At the vdW-DF-cx level, AsCu$_6$Pt (Fm$\bar{3}$m) shows a volume of 12.6 Å³/atom.
According to DFT-PBE, L21 Co$_2$MnSi has a volume of 11.1 Å³/atom. When it is measured, the volume is 11.09 Å³/atom (diffraction).
According to PET-OMAD-S (machine-learned potential), BiCdSbSn (R3m) has a volume of 35.6 Å³/atom.
According to DFT-PBEsol, GeSi (P6$_3$/mmc) has a volume of 17.6 Å³/atom.